First-principles data

CdB4Ge (Pmmm), cell parameters taken from CdB4Si; r²SCAN+rVV10; DOS within ~0.2 eV of E_F 0.187 states/eV per atom
cubic barium stannate (Pm-3m), -1.5% axial strain in the [001] direction; DFT (PBE); volume per atom 14.5 Å3/atom; vs measured: unstrained BaSnO3 (Pm-3m): volume 13.87 Å³/atom (diffraction)
TiMo2Si2C5 (R3m); DFT (PBE); enthalpy of formation 0.07 eV/atom
Ba2ZnSeO6 (Fm-3m); DFT-LDA; volume per atom 12.2 Å3/atom